We ran PBEsol on intermetallic CaMg$_2$Au$_2$ in I4/mmm and found that its calculated band gap is 0.00 eV.
We ran PBEsol on Si7C in Pm (at 10 GPa) and found that its DOS within ~0.2 eV of E$_F$ is 0.135 states/eV per atom.
We ran HSE06 on Ca$_3$SiO in Imma (+1% uniaxial strain along [100]) and found that its longest Si bond length in the first coordination shell is 3.569 Å and its average strain perpendicular to the loading direction is -0.164 %.
When K2NiF4-type La$_2$NiO$_4$ (+1% biaxial strain in the (001) plane) is calculated with PBEsol (remark: doubtful), the volume is 13.0 A^3/atom. Measurements on unstrained La2NiO4 (I4/mmm) find a volume of 13.61 Å³/atom (diffraction).
When In$_2$Ga$_2$N$_3$As in R3m is calculated with HSE06, the calculated band gap is 0.00 eV.
We ran PBEsol on intermetallic IrRu$_5$ in Cmmm (-1% biaxial strain in the (001) plane) and found that its volume is 13.3 A^3/atom.
We ran SevenNet-0+D3(BJ) (machine-learned potential) on the chromium chloride CrCl$_2$ in Cmc2$_1$ (remark: not the ground state) and found that its VRH shear modulus G is 9.75 GPa, its isotropic Young's modulus in the Voigt–Reuss–Hill (VRH) scheme is 24.03 GPa and its Poisson's ratio (Voigt–Reuss–Hill average) is 0.232.
When HfCo6Ge6 in P6/mmm (-0.8% biaxial strain in the (10-10) plane) is calculated with PBEsol, the DOS within ~0.4 eV of E$_F$ is 0.681 states/eV per atom, the E(ε) − E(0) is 2.240 meV/atom and the avg. in-plane stress (+ = tension) is -3.570 GPa.
When W4MoN5 in P-6m2 (-1% biaxial strain in the (11-20) plane) is calculated with r2SCAN, the strain perpendicular to the (11-20) plane is 0.710 %.
When AgHF$_2$ in P6$_3$/mmc (+0.8% biaxial strain in the (0001) plane) is calculated with r2SCAN, the volume is 14.0 A^3/atom.
We ran AM05 on the cadmium oxide CdO in Fm-3m and found that its DOS within ~0.2 eV of E$_F$ is 0.247 states/eV per atom and its average band velocity magnitude at E$_F$ is 2.230 10⁵ m/s.
We ran HSE06 on intermetallic Ag$_3$Sn$_2$ in C2/m and found that its DOS within ~0.2 eV of E$_F$ is 0.314 states/eV per atom.